[r²SCAN+rVV10] CuMoTe2S6 (space group No. 1): V/N = 24 Å³/atom
[DFT (r2SCAN)] YGa3N4 (space group No. 36): V/N = 12 Å³/atom
[r²SCAN+rVV10] CaCrSb (space group No. 189): V/N = 24 Å³/atom
[DFT (r2SCAN)] La2AlWN5 (space group P21/m): V/N = 16 Å³/atom
[r²SCAN+rVV10] CuInGe2P4 (space group P212121): V/N = 20 Å³/atom
[DFT (r2SCAN)] Li2Cu2O3 (space group No. 2): V/N = 10 Å³/atom
[DFT (r2SCAN)] CsLiMgH4 (space group P21/m): V/N = 17 Å³/atom
[DFT (r2SCAN)] La5YGe4 (space group No. 82): V/N = 30 Å³/atom
[DFT (r2SCAN)] Zr2RuO6 (space group No. 139): V/N = 10 Å³/atom
[DFT (r2SCAN)] FeThN2 (space group No. 123): V/N = 13 Å³/atom
[DFT (r2SCAN)] ScNi2Al (space group No. 194): V/N = 14 Å³/atom
[r²SCAN+rVV10] ZrWMoO7 (space group No. 1): V/N = 12 Å³/atom
[DFT (r2SCAN)] LaVAl2 (space group No. 2): V/N = 20 Å³/atom
[DFT (r2SCAN)] Ag2(NO3)F (space group No. 187): V/N = 14 Å³/atom
[rev-vdW-DF2] CH2ClF (space group P21): V/N = 13 Å³/atom [experiment: volume 13.39 Å³/atom (30 K, diffraction)]
[DFT (r2SCAN)] Fe3IrCd (space group No. 12): V/N = 15 Å³/atom
[r²SCAN+rVV10] MoMn3As3 (space group No. 2): V/N = 17 Å³/atom
[r²SCAN+rVV10] SnC (space group R-3m): V/N = 16 Å³/atom
[r²SCAN+rVV10] Y2Te2S (space group No. 166): V/N = 30 Å³/atom
[DFT (r2SCAN)] MoMn4C2 (space group No. 15): V/N = 11 Å³/atom
[HSE06+D3] RuNbO5 (space group No. 2): V/N = 11 Å³/atom
[r²SCAN+rVV10] ScP3N6 (space group No. 29), NM calculation: V/N = 12 Å³/atom
[DFT (r2SCAN)] Fe4CoSiB2 (space group No. 140): V/N = 10 Å³/atom
[r²SCAN+rVV10] Pt2GaSe5F (space group Pmmn): V/N = 22 Å³/atom
[r²SCAN+rVV10] Au2IrWSe6 (space group No. 143): V/N = 23 Å³/atom
[r²SCAN+rVV10] YBiO (space group No. 2): V/N = 23 Å³/atom
[DFT (r2SCAN)] SrSc2O2 (space group P4/mmm): V/N = 21 Å³/atom
[r²SCAN+rVV10] ZnAl2SnO6 (space group No. 164): V/N = 11 Å³/atom
[DFT (r2SCAN)] Cu7MgRh6O14 (space group No. 148): V/N = 12 Å³/atom
[HSE06+D3] CoThCl6 (space group No. 15): V/N = 24 Å³/atom
[DFT (r2SCAN)] BaCaPd2O5 (space group P21): V/N = 14 Å³/atom
[DFT (r2SCAN)] Cu3Si3B2 (space group No. 2): V/N = 13 Å³/atom